Measurements on unstrained PbTiO3 (P4mm) find a volume of 12.67 Å³/atom (158 K, diffraction).
Task: estimate the r2SCAN meta-GGA result for tetragonal PbTiO3 [P4mm] (+1.6% uniaxial strain along [110]).
Answer: volume per atom 12.9 Å³/atom

Q: What does DFT-LDA give for Mn4SeTe3 [P4mm, no. 99] (-0.5% biaxial strain in the (001) plane)?
A: The largest atomic spin magnetic moment is 3.355 Bohr magnetons.

Task: estimate the DFT (PBE) result for RuNiCu [Fmm2, no. 42] (at 5 GPa).
Answer: unit cell dimension a 2.717 Å, cell parameter along the b axis 4.258 Å, c 12.74 Å, D_calc 10.06 g/cm³, mean nearest-neighbor separation 2.465 Å and shortest Ru–neighbor distance in the first coordination shell 2.506 Å

Task: estimate the MACE-MPA-0 (machine-learned potential) result for Cu4InGa3O8 [C2/m, no. 12].
Answer: minimum optical phonon frequency ω_min at the Γ point (imaginary modes negative) 43.87 cm⁻¹

Task: estimate the DFT-LDA result for BiSbO2Te2 [Cmmm, no. 65] (at 6 GPa).
Answer: D(E) averaged from about 0.2 eV below to about 0.2 eV above EF 0.329 states/eV per atom

In experiments on TiO2 (anatase, I41/amd) at ambient pressure, the hole mass is 0.8 m_e (298 K).
Q: What does GFN1-xTB (tight binding) give for titanium dioxide [P42/nmc, no. 137] (at 16 GPa) (remark: doubtful: it relaxed to a cell whose proportions differ from the given one's by over 8%)?
A: The hole eff. mass (directional harmonic avg.) is 2.245 mₑ.

Measurements on Na2ZnSiO4 (Pc) find a density of 3.4 g/cm³ (single crystal).
Task: estimate the r2SCAN meta-GGA result for sodium zinc orthosilicate [C2221, no. 20].
Answer: D_calc 3.346 g/cm³, mean nearest-neighbor separation 1.834 Å, unit cell dimension a 7.504 Å, cell parameter along the b axis 7.566 Å, c 7.114 Å and Zn-site bond length averaged over the 4 nearest neighbours 1.955 Å

Experimentally, SrHfO3 (cubic perovskite, Pm-3m) has a band gap of 6.1 eV.
Task: estimate the DFT (PBEsol) result for strontium hafnate [P4/mbm, no. 127].
Answer: calculated band gap 3.73 eV

Experiment gives unstrained CdF2 (Fm-3m) a band gap of 8.0 eV (approximate).
Q: What does GW (G0W0 from PBE) give for fluorite cadmium fluoride [Fm-3m, no. 225] (-2.4% biaxial strain in the (001) plane)?
A: The calculated band gap is 5.66 eV.

Q: What does PET-OMat-S (machine-learned potential) give for CoPt2Ni [P3m1, no. 156] (-3% biaxial strain in the (0001) plane)?
A: The strain energy Es is 35.25 meV per atom and the direction-averaged in-plane stress σip (positive for tension) is -15.04 GPa.

Task: estimate the RPBE result for PdCu5Sn2 [Pmm2, no. 25] (remark: doubtful: it includes the strain energy of another functional's geometry).
Answer: formation energy from the elements -0.08 eV/atom

Task: estimate the DFT (PBEsol) result for PdZnAl6 [Pmmm, no. 47] (-1% uniaxial strain along [100]).
Answer: D(E) averaged from about 0.2 eV below to about 0.2 eV above EF 0.338 states/eV per atom, strain energy Es 0.367 meV per atom and longitudinal stress in uniaxial tension (+) or compression (−) -0.602 GPa

Q: What does GLLB-SC give for AlGa3P4 [P-43m, no. 215] (+3% biaxial strain in the (001) plane, other dimensions held)?
A: The calculated Eg (direct) is 2.438 eV.

Q: What does MACE-MPA-0 (machine-learned potential) give for rhombohedral barium titanate [R3m, no. 160] (-2% biaxial strain in the (0001) plane)?
A: The strain energy Es is 10.54 meV per atom and the direction-averaged in-plane stress σip (positive for tension) is -6.604 GPa.

Q: What does EDIP (force field) give for silicon carbide [P3m1, no. 156] (+1.5% biaxial strain in the (0001) plane)?
A: The strain energy Es is 7.249 meV per atom and the direction-averaged in-plane stress σip (positive for tension) is 7.332 GPa.

When KBr (Fm-3m) is measured, the band gap is 7.4 eV.
Q: What does GW (G0W0 from PBE) give for NaCl-type potassium bromide?
A: The calculated band gap is 7.18 eV.

Q: What does PET-MAD-S 1.6 (machine-learned potential) give for CsCl-type PdMg [Pm-3m, no. 221]?
A: The Hill shear modulus is 30.72 GPa, the Young's modulus E in the Hill approximation is 82.92 GPa, the elastic tensor component C11 is 106.3 GPa, the elastic tensor component C12 is 84.67 GPa, the elastic tensor component C44 is 59.67 GPa and the Poisson's ratio (Hill) is 0.350.

Task: estimate the MACE-MPA-0 (machine-learned potential) result for Na2Mn2AsP [P4mm, no. 99] (remark: not the ground state).
Answer: elastic tensor component C44 24.94 GPa

Q: What does MACE-MPA-0 (machine-learned potential) give for GeSi2O6 [C222, no. 21] (+1% uniaxial strain along [100])?
A: The volume per atom is 14.9 Å³/atom.

Q: What does PBE+D3(BJ) give for SrB6 [Pm-3m]?
A: The volume per atom is 10.3 Å³/atom.

Q: What does revPBE give for TaZn2 [Fd-3m, no. 227] (remark: without LO-TO splitting)?
A: The maximum zone-center phonon frequency (no LO-TO splitting) is 350 cm⁻¹.

Q: What does DFT (PBE) give for an ultrathin sheet of SnSb2S2Te2 (+4% biaxial strain in its plane)?
A: The mean nearest-neighbor separation is 2.933 Å, the distance between the outermost atomic planes is 9.844 Å, the shortest Sn–neighbor distance in the first coordination shell is 2.980 Å and the maximum first-shell Sn–neighbour separation r_max is 3.253 Å.

Q: What does r2SCAN meta-GGA give for B2 AuMg?
A: The D(E) averaged from about 0.2 eV below to about 0.2 eV above EF is 0.258 states/eV per atom and the average Fermi velocity is 13.66 10⁵ m/s.

Task: estimate the DFT (PBEsol) result for MgPb [C2/m].
Answer: Mg-site bond length averaged over the 11 nearest neighbours 3.271 Å